First-principles data

ScInN<sub>2</sub> [R-3m, #166], +1.2% biaxial strain in the (10-10) plane
functional: PBE
calculated VBM–CBM gap: 1.78 eV

cubic BaF2 [Fm-3m], at 2 GPa
functional: HSE06@PBE
calculated VBM–CBM gap: 9.07 eV
measured: BaF2 (Fm-3m) at ambient pressure: band gap = 10.6 eV

FeS<sub>2</sub> [Pa-3, #205], on the lattice of RuS2
functional: HSE06
remark: doubtful
calculated VBM–CBM gap: 2.17 eV

Hf<sub>2</sub>MoTiN<sub>4</sub> [I4/mmm, #139]
functional: r²SCAN+SOC
calculated VBM–CBM gap: 0.00 eV

alpha-alane (AlH<sub>3</sub>), at 1.5 GPa
functional: LDA
calculated VBM–CBM gap: 2.41 eV
measured: AlH3 (R-3c) at ambient pressure: optical gap = 3.72 eV (powder, UV-vis diffuse reflectance absorption edge)

K2Te [Fm-3m], -2% biaxial strain in the (001) plane
functional: GW (G0W0@PBEsol)
calculated VBM–CBM gap: 3.68 eV

2H-SiC, +1.5% biaxial strain in the (10-10) plane
functional: PBEsol
calculated VBM–CBM gap: 2.02 eV
measured: unstrained SiC (2H, P63mc): band gap = 3.2 eV

B<sub>3</sub>N<sub>2</sub>P [I-4m2, #119], +1% biaxial strain in the (100) plane
functional: AM05
calculated VBM–CBM gap: 0.94 eV